[HSEsol] Cs2KMoBr6 [Fm-3m, #225]: theoretical bandgap energy = 3.2 eV
[PBEsol] InGaAlN3 [Cm], -0.8% biaxial strain in the (010) plane: theoretical bandgap energy = 1.3 eV
[DD-r²SCANH] Ge2As2S5 [P-3m1, #164]: theoretical bandgap energy = 0.8 eV
[DD-PBE0+SOC] brownmillerite Ba2In2O5, +2% biaxial strain in the (001) plane: theoretical bandgap energy = 2.7 eV [expt.: Ba2In2O5 (Ima2): optical gap = 2.94 eV (at an unstated temperature, by diffuse reflectance spectroscopy, on a polycrystal)]
[HISS] Cu2CdSnSeTe3 [Cm], +3% uniaxial strain along [010]: theoretical bandgap energy = 1.0 eV
[r²SCAN+rVV10] Al3N2P [Imm2, #44], +1.6% biaxial strain in the (001) plane: theoretical bandgap energy = 0.2 eV
[HISS] ordered Ga0.5Al0.5As [P2/m, #10]: theoretical bandgap energy = 0.9 eV
[HSE06] Rb2TeBr3Cl3 [Cm, #8]: theoretical bandgap energy = 3.0 eV
[PBEsol+SOC] Mg2Mn3O8 [P63mc]: theoretical bandgap energy = 0.6 eV
[r²SCAN+rVV10] Ra2YMoO6 [Fm-3m, #225], +1.5% biaxial strain in the (001) plane: theoretical bandgap energy = 0.0 eV
[r²SCAN] Y3ScO6 [R-3, #148], +1% uniaxial strain along [11-20]: theoretical bandgap energy = 5.2 eV
[HSE06] CaZn2Al2 [I4/mmm, #139]: theoretical bandgap energy = 0.0 eV
[LC-ωPBE] Na3Li3TePo2 [Imm2]: theoretical bandgap energy = 6.7 eV
[WC] Al2PSb [P3m1], -1.5% uniaxial strain along [11-20]: theoretical bandgap energy = 0.2 eV
[revPBE0] LiNbCoAl [F-43m, #216]: theoretical bandgap energy = 1.6 eV
[GW (G₀W₀@r²SCAN)] Sr2CP2BrI [Cm, #8]: theoretical bandgap energy = 2.9 eV